First-principles data

* orthorhombic KScHf₂O₆ (space group Amm2, No. 38): DFT-r2SCAN average volume per atom 13.6 Å^3/atom
* MoSiC2 (space group R3m), +1.2% biaxial strain in the (10-10) plane: DFT-PBE length of lattice vector c 16.97 Å, density 5.158 g/cm^3, mean nearest-neighbour (NN) spacing 1.944 Å, distance from carbon to the closest atom in its first coordination shell 1.878 Å, longest C–X distance (X = first-shell neighbor) 2.036 Å, εzz (z normal to the (101̄0) plane) -0.812 %
* pyrite-type PdS2 (space group Pa-3): DFT (LDA) mean density of states in a window of roughly ±0.4 eV centred on EF 0.549 states/eV per atom, E − E(Pbca) 15.07 meV atom⁻¹
* trigonal TaWMo₂Se₈ (space group P3m1, No. 156), under biaxial strain of -1% in the (0001) plane: PBE+D3(BJ) εzz (z normal to the (0001) plane) 0.375 %
* monoclinic SnSi₁₁ (space group Cm, No. 8): LAK average electron effective mass 0.30 m₀
* TaW6 (space group I4/mmm): GFN1-xTB (tight binding) bulk modulus 303 GPa
* wurtzite aluminium antimonide (space group P6₃mc, No. 186), under biaxial strain of +1% in the (112̄0) plane: DFT-PBE frequency of the lowest Γ-point optical mode (negative values denote imaginary frequencies) 48.63 cm-1
* LiScS2 (space group R-3m), -3% biaxial strain in the (0001) plane: PET-OMAD-S+D3(BJ) (machine-learned potential) (remark: without LO-TO splitting) ω_max(Γ) 402 cm-1
* orthorhombic TaW (space group Cmmm, No. 65): DFT-PBEsol frequency of the lowest Γ-point optical mode (negative values denote imaginary frequencies) 139.8 cm-1
* CsCl-type TiRu: MACE-MPA-0 (machine-learned potential) average volume per atom 14.6 Å^3/atom; vs measured: volume = 14.47 Å³/atom (diffraction)
* t-hafnium dioxide, -2.4% [001] uniaxial strain: MACE-MPA-0+D3(BJ) (machine-learned potential) average volume per atom 10.8 Å^3/atom; vs measured: unstrained HfO2 (P21/c): volume = 11.53 Å³/atom (diffraction)
* tetragonal Hf₃ZrO₈ (space group P4̄m2, No. 115), under biaxial strain of +1% in the (110) plane: DFT-PBEsol (remark: doubtful) reciprocal of the direction-averaged inverse hole effective mass 1.226 m₀